DFT results

Compound & Symmetry & System & Method & Remark & Result & experiment \\
\hline
Ca1 F2 & - & thin film exposing the (111) face, film thickness ~9 Å & r²SCAN & - & E$_{vac}$ − E$_{CBM}$ 0.99 eV & - \\
Ni1 Zr2 & I4/mcm, No. 140 & Cu at the Ni position, 25% Cu doping, +1.2% biaxial strain in the (001) plane & rSCAN & - & DOS within ~0.4 eV of E$_{F}$ 1.055 states/eV per atom & - \\
Br3 Cl5 Ta1 Y1 & P1, No. 1 & - & PBE+D3(BJ) & doubtful & direction-averaged hole mass m$_{h}$ (harmonic mean) 1.834 m_0 & - \\
As1 In3 P1 Sb1 & Cm, No. 8 & - & GGA-PBEsol & - & formation energy from the elements -0.14 eV per atom & - \\
ordered MoS$_{1.25}$Te$_{0.75}$ & P3m1, No. 156 & Se at the S position (site 1 of 5), 1 out of 20 & PBE+D3(BJ) & - & substitution energy 0.37 eV & - \\
N2 O1 Ti2(110) & Cmc2$_{1}$, No. 36 & thickness t = 10.3 Å & SevenNet-0 (machine-learned potential) & - & surface energy 0.91 J/m2 & - \\
ordered Al$_{0.25}$Ga$_{0.75}$Sb & P$\bar{4}$3m, No. 215 & - & PBE+D3 & - & atomic volume 29.8 Å3/atom & - \\
CdZnSSe & P3m1 & - & GGA-PBEsol & - & calculated widest gap in the density of states around E$_{F}$ 0.568 eV; calculated highest occupied to lowest unoccupied eigenvalue gap 0.568 eV & Cd0.5Zn0.5S0.5Se0.5 (wurtzite, P63mc): band gap 2.43 eV (film, 300 K, optical transmission) \\
In4BrClI2 & Cm & - & PET-OMat-S (machine-learned potential) & - & transverse acoustic velocity v$_{T}$ in polycrystalline form 0.986 km/s; θ$_{D}$^el 99.10 K & - \\
Co1 Ge1(110) & Pm$\bar{3}$m, No. 221 & thickness t = 6.1 Å & GGA-PBEsol & - & total magnetic moment per atom 0.04 μB/atom & - \\
Bi2 Pb3 Sb4 Te12 & - & two-dimensional crystal & GGA-PBE & - & ionisation energy 5.22 eV & - \\
BaSrF4 & R-3m & - & GGA-PBE & doubtful & direction-averaged hole mass m$_{h}$ (harmonic mean) 4.085 m_0 & - \\
Cd4 Mg1 O6 Zn1 & Cm, No. 8 & - & SevenNet-0 (machine-learned potential) & - & formation energy from the elements -1.37 eV per atom & - \\
Bi1 F1 S2 Sr1 & - & neutral S vacancy defect (5-fold site) in a sheet, 20 atoms/cell & r²SCAN & - & separation of the outermost nuclei along the surface normal 10.31 Å; largest displacement of a host atom 0.854 Å & - \\
Zn4Si3GeN8 & P1 & neutral Zn vacancy (site 1 of 4), 32-atom cell & r²SCAN & - & total magnetization of the cell 2 Bohr magnetons & - \\
fcc Rh(111) & - & thickness t = 4.4 Å & rev-vdW-DF2 & - & surface energy 2.42 J/m2 & - \\
Al5 Ga1 P6 & Cm, No. 8 & neutral Al vacancy defect (site 2 of 5), 36-atom host supercell, chemical potentials taken from the elemental phases & LDA & doubtful: it includes the strain energy of another functional's geometry & energy of formation 5.37 eV & - \\
ordered Ta$_{0.25}$Nb$_{0.75}$O$_{2}$(100) & Cmmm, No. 65 & thickness t = 6.9 Å & GGA-PBEsol & - & surface energy 0.92 J/m2 & - \\
K1 Sb1 Se2 & P2/c, No. 13 & - & GGA-PBE & - & electron effective mass 0.39 m_0 & - \\
hcp Mg & P63/mmc & (0001) surface, 12.8 Å film & LDA & - & calculated energy gap 0.00 eV & bulk Mg (P63/mmc): band gap 0 eV (a metal, no gap) \\
Ni1 Pd1 Si4 & R$\bar{3}$m, No. 166 & - & optB88-vdW & - & DOS within ~0.4 eV of E$_{F}$ 0.319 states/eV per atom & - \\
Pb6 S5 Se1(100) & C2/m, No. 12 & thickness t = 12.6 Å & GGA-PBEsol & - & surface energy 0.43 J/m2 & - \\
FePd3 & Pmmm & - & r²SCAN & - & DOS within ~0.4 eV of E$_{F}$ 0.702 states/eV per atom; spin polarization near the Fermi level -47.50 %; highest spin moment of any atom 3.485 Bohr magnetons & FePd3 (Cu3Au type, Pm-3m): ordered moment 2.72 μB (for Fe, ordered state) \\
Ti5Si3C & P63/mcm & neutral C-on-Si antisite, 36-atom cell, from the pure elements & GGA-PBEsol & - & energy of formation 2.22 eV & - \\